Calculated properties

According to LDA, wurtzite Al0.67Sc0.33N doped with 4.17% Lu on the cation sites (zero pressure, one Al30Sc16Lu2N48 SQS) (remark: not checked against measurements) has a lattice constant a of 3.277 angstrom and a lattice constant c of 4.906 angstrom.

According to GGA-PBEsol, Heusler LiAg2In [Fm-3m] has an a of 6.506 angstrom. Experimentally, it has a = 6.57 Å (290 K, X-ray powder diffraction).

According to r2SCAN+rVV10, Pca2₁ HfO2 with 6.25% La on cation sites, compensated by vacancies on 1.56% of O sites ((001) film, +1% biaxial strain, one Hf30La2O63 SQS) (remark: not checked against measurements) has a lattice constant a of 5.316 angstrom, a lattice constant b of 5.094 angstrom and a lattice constant c of 5.060 angstrom.

At the r²SCAN level, ScOsB2 [Pnma] (axes b < a < c) shows an a of 5.641 angstrom, a lattice parameter b of 5.181 angstrom and a lattice parameter c of 6.164 angstrom.